Simulation summary

C49 HfSi2 (Cmcm) | GGA-PBEsol | volume 16 Å³/atom; vs experiment: volume 16.23 Å³/atom (diffraction)
C (R-3m) | rev-vdW-DF2 | volume 9 Å³/atom; vs experiment: C (Fd-3m): volume 5.67 Å³/atom (303 K, diffraction)
EuS (Fm-3m) | MACE-MPA-0 (machine-learned potential) | volume 25 Å³/atom; vs experiment: volume 26.58 Å³/atom (diffraction)
PtCs2F6 (Fm-3m) | GGA-PBEsol | volume 20 Å³/atom
AlGa3In2N6 (Cm) | GGA-PBE | volume 13 Å³/atom
ZrHfCN (P4/mmm) | GGA-PBE | volume 12 Å³/atom
Ga2Pt2Y (I4/mmm) | PET-OMAD-S (machine-learned potential) | volume 18 Å³/atom
ScAlO3 perovskite (Pnma) | GGA-PBE | volume 10 Å³/atom; vs experiment: volume 9.30 Å³/atom (293 K, diffraction)
L12 InAg3 | PET-OMat-S (machine-learned potential) | volume 19 Å³/atom; vs experiment: volume 17.79 Å³/atom (diffraction)
Sb2Se3 (Pnma) | PBEsol+D3 | volume 26 Å³/atom; vs experiment: volume 27.09 Å³/atom (diffraction)
Fe2CdSb2P6O24 (R-3) | PET-OMat-S (machine-learned potential) | volume 13 Å³/atom
ordered Zr0.25Ti0.75B2 (P6/mmm) | r²SCAN | volume 9 Å³/atom
luzonite-type Al0.25Ga0.75As | GGA-PBE | volume 24 Å³/atom
hcp La (P63/mmc) | r²SCAN | volume 38 Å³/atom; vs experiment: La (Fm-3m): volume 37.13 Å³/atom (diffraction)
AgAu2 (P-3m1) | SevenNet-0 (machine-learned potential) | volume 18 Å³/atom
GaInPAs (Pmc21) | PET-MAD-S 1.6+D3(BJ) (machine-learned potential) | volume 24 Å³/atom
ZnHgSeS (R3m) | SevenNet-l3i5 (machine-learned potential) | volume 25 Å³/atom
B1 PbSe | GGA-PBEsol | volume 28 Å³/atom; vs experiment: volume 28.45 Å³/atom (120 K, diffraction)
Zr7HfC2N6 (Pm) | GGA-PBEsol | volume 12 Å³/atom
In (Fm-3m) | GGA-PBE | volume 27 Å³/atom; vs experiment: In (I4/mmm): volume 26.02 Å³/atom (diffraction)
CuAu-ordered AlGaAs2 (P-4m2) | MACE-MPA-0 (machine-learned potential) | volume 24 Å³/atom
ordered In0.75Ga0.25Te (P-1) | PET-OMat-S (machine-learned potential) | volume 30 Å³/atom
ordered SnS1.5Te0.5 (P21/m) | PET-OMAD-S+D3(BJ) (machine-learned potential) | volume 23 Å³/atom
Heusler ZrCu2Al (Fm-3m) | SevenNet-l3i5 (machine-learned potential) | volume 15 Å³/atom